Pb3SSe2 (space group P-3m1)
functional: WC
formation energy: -0.5 eV per atom

Sr5MgS6 (space group C2/m), on the lattice of Ca5MgS6
functional: DFT-PBEsol
computed smallest direct gap: 2.422 eV

Lu4Cu4O4SSe3 (space group No. 99)
functional: PET-OMAD-S (machine-learned potential)
remark: doubtful: it relaxed to a cell whose proportions differ from the given one's by over 8%
elastic constant C44: 12.99 GPa
Poisson's ratio (Hill average): 0.355
longitudinal speed of sound in a polycrystal: 3.681 km/s
transverse speed of sound in a polycrystal: 1.743 km/s
elastic Debye temperature: 236.3 K

CaAgZn2 (space group No. 166)
functional: DFT-HSE06
remark: doubtful: it includes the strain energy of another functional's geometry
formation energy: -0.2 eV per atom

Ta3Nb3As3Sb2P (space group No. 5), pressurized to 4 GPa
functional: HISS
computed band gap: 0.0 eV

Ti3Te4S2 (space group P1)
functional: rVV10
formation energy: -0.8 eV per atom

LaH2I (space group No. 166), +1.5% shear deformation between [11-20] and [1-100]
functional: r2SCAN+D3(BJ)
remark: without LO-TO splitting
highest zone-center phonon frequency: 1050 cm⁻¹

AuSCl (space group P-1)
functional: optPBE-vdW
formation energy: -0.3 eV per atom

InAlGa2Se6 (space group No. 8)
functional: DFT (LDA)
hole mass (harmonic mean over directions): 0.774 m_e

Ga2AlAsS3 (space group No. 8)
functional: DFT-PBEsol
formation energy: -0.7 eV per atom

Sc3GeO (space group No. 221)
functional: DFT-HSE06
remark: doubtful: it includes the strain energy of another functional's geometry
formation energy: -1.5 eV per atom

Y4Au3Li (space group No. 123), +2.4% (001) biaxial strain
functional: DFT-r2SCAN
volume: 24 Å³ per atom

YAgSSe (space group No. 166)
functional: DD-r2SCANH
computed band gap: 2.7 eV

Cu2ZnSnS4 (space group No. 82), -3% strain applied along the [001] axis
functional: DFT-PBEsol
remark: without LO-TO splitting
highest zone-center phonon frequency: 340 cm⁻¹
measured: unstrained Cu2ZnSnS4 (I-4): highest zone-centre phonon = 352 cm⁻¹ (single crystal, polarised Raman scattering)

Ta4Au (space group No. 87), +2% (110) biaxial strain
functional: DFT-PBEsol
density of states within about 0.2 eV of the Fermi level: 0.879 states/eV per atom
energy relative to the unstrained cell: 11.42 meV/atom
mean in-plane stress, positive in tension: 5.104 GPa

TaNi (space group No. 123)
functional: r2SCAN+SOC
density of states within about 0.2 eV of the Fermi level: 0.914 states/eV per atom